{"compound": "Ag3Mg2Sc2", "space_group": "R-3m", "method": "GGA-PBEsol", "remark": "without LO-TO splitting", "maximum zone-center phonon frequency (no LO-TO splitting) [cm⁻¹]": 273}
{"compound": "Sn3SSe3Te2", "space_group": "P3m1", "system": "on the lattice of Zr3SSe3Te2", "method": "rVV10", "near-Fermi-level density of states (DOS, window half-width ≈ 0.2 eV) [states/eV per atom]": 0.407}
{"compound": "FeSi", "space_group": "Pm-3m", "method": "MS2", "near-Fermi-level density of states (DOS, window half-width ≈ 0.2 eV) [states/eV per atom]": 0.064}
{"compound": "AuSbSn", "space_group": "F-43m", "method": "PET-OMAD-S (machine-learned potential)", "elastic stiffness constant C11 [GPa]": 97.37, "elastic stiffness constant C12 [GPa]": 71.26, "elastic stiffness constant C44 [GPa]": 0.00}
{"compound": "BN", "space_group": "Fmm2", "system": "+1.8% shear strain between [001] and [010]", "method": "HSE06+BSE", "lowest direct exciton binding energy [eV]": 0.748, "lowest dipole-allowed exciton energy [eV]": 5.068, "real part of the complex refractive index at 589 nm with excitonic effects": 2.193, "measured": "unstrained BN (cubic, F-43m): refractive index = 2.12; unstrained BN (hBN, P63/mmc): exciton binding energy = 149 meV (single crystal, optical absorption and cathodoluminescence)"}
{"compound": "InBi3Sb4O12", "space_group": "P1", "method": "GGA-PBEsol", "mean clamped-ion dielectric constant": 5.670, "static refractive index n(0) averaged over directions": 2.381}
{"compound": "Hg2Sn2As3Sb", "space_group": "C2", "method": "GGA-PBEsol", "remark": "without LO-TO splitting", "maximum zone-center phonon frequency (no LO-TO splitting) [cm⁻¹]": 216}
{"compound": "AlFeMnMo", "space_group": "P4mm", "method": "PBEsol+DMFT", "largest persistent d-electron local moment in the paramagnet [Bohr magnetons]": 0.278, "max. instantaneous d moment [Bohr magnetons]": 1.899, "effective mass enhancement": 1.357}
{"compound": "Sn3GeSe4", "space_group": "Pm", "system": "-2.25% uniaxial strain along [010]", "method": "rVV10", "lowest zone-center optical phonon frequency (negative if imaginary) [cm⁻¹]": 26.92}
{"compound": "BrCaPSr", "space_group": "R3m", "method": "r²SCAN", "calculated energy band gap [eV]": 1.89}
{"compound": "AuCuRb2Se2", "space_group": "C2/m", "method": "DD-r2SCANH", "calculated energy band gap [eV]": 3.11}
{"compound": "ordered Rb0.5K0.5ZnAs", "space_group": "P-3m1", "system": "on the lattice of RbKZn2P2", "method": "HSE", "average nearest-neighbor distance [angstrom]": 2.760, "mean distance d_avg of the 3 nearest atoms from the As site [angstrom]": 2.368}
{"compound": "L12 Fe3Ga", "method": "HSE", "magnetic moment [μB/atom]": 2.05}
{"compound": "scheelite-type MoO4Sr", "system": "+1.5% biaxial strain in the (100) plane", "method": "r2SCAN+rVV10", "atomic volume [A^3/atom]": 14.6, "measured": "unstrained MoO4Sr (I41/a): volume = 14.55 Å³/atom (diffraction)"}
{"compound": "BaCO3", "space_group": "Imm2", "method": "HSE", "atomic volume [A^3/atom]": 16.2, "measured": "BaCO3 (Pnma): volume = 15.23 Å³/atom (298 K, diffraction)"}
{"compound": "GeO4Ti", "space_group": "Cmmm", "method": "SCAN+rVV10", "atomic volume [A^3/atom]": 9.9}
{"compound": "FePtRe", "space_group": "P3m1", "method": "r²SCAN", "remark": "not the ground state", "near-Fermi-level density of states (DOS, window half-width ≈ 0.2 eV) [states/eV per atom]": 1.011, "mean Fermi speed [10⁵ m/s]": 3.617, "spin polarization around the Fermi energy [%]": -29.57, "maximum atom-resolved spin moment [Bohr magnetons]": 3.055}
{"compound": "As4CdIn2Si", "space_group": "I-42m", "method": "r²SCAN", "directional harmonic mean hole mass ⟨1/mh*⟩⁻¹ [m0]": 0.122}
{"compound": "tetragonal zircon BiVO4", "space_group": "I41/amd", "system": "+1.6% uniaxial strain along [100], other dimensions held", "method": "HSE", "average nearest-neighbor distance [angstrom]": 1.819, "minimum first-shell coordination distance d_min of V [angstrom]": 1.702, "d_max from V to its first coordination shell [angstrom]": 1.705}
{"compound": "TiW3", "space_group": "P4/mmm", "method": "EAM (force field)", "atomic volume [A^3/atom]": 16.3}
{"compound": "PbCd3Te4", "space_group": "Cm", "method": "HSE", "atomic volume [A^3/atom]": 36.3}
{"compound": "CIn2O", "space_group": "I-42d", "method": "r²SCAN", "remark": "doubtful: the gap is so narrow that the bands may be crossed or inverted", "calculated energy band gap [eV]": 0.14}
{"compound": "Y2In3Ga3N8", "space_group": "P3m1", "method": "r²SCAN", "atomic volume [A^3/atom]": 14.6}
{"compound": "Cd5S2Se3", "space_group": "R3m", "system": "+0.5% biaxial strain in the (0001) plane", "method": "r²SCAN", "E_strained − E_unstrained [meV atom⁻¹]": 0.390, "mean in-plane stress (negative in compression) [GPa]": 0.451}
{"compound": "OsV2", "space_group": "P-3m1", "method": "HSE", "lowest zone-center optical phonon frequency (negative if imaginary) [cm⁻¹]": 172.8}
{"compound": "Si5Ti3", "space_group": "P-62m", "method": "MACE-MPA-0 (machine-learned potential)", "formation energy per atom [eV/atom]": -0.43}
{"compound": "GaN6Sc4Y", "space_group": "P-3m1", "method": "PET-OMAD-S (machine-learned potential)", "K0 [GPa]": 195}
{"compound": "HgMgO3Zn", "space_group": "P2/m", "system": "-2% uniaxial strain along [001]", "method": "MS2", "calculated min. direct gap [eV]": 1.109}
{"compound": "AgCd2InSe4", "space_group": "I-42m", "method": "sX-LDA", "calculated min. direct gap [eV]": 1.122}
{"compound": "BiGaSe", "space_group": "P2_1/m", "method": "HSE06+D3(BJ)", "atomic volume [A^3/atom]": 27.5}
{"compound": "tetragonal SrHfO3", "space_group": "I4/mcm", "system": "+4.5% biaxial strain in the (100) plane", "method": "GGA-PBEsol", "atomic volume [A^3/atom]": 14.3}
{"compound": "CoHfNiTi", "space_group": "Amm2", "method": "r²SCAN", "atomic volume [A^3/atom]": 14.6}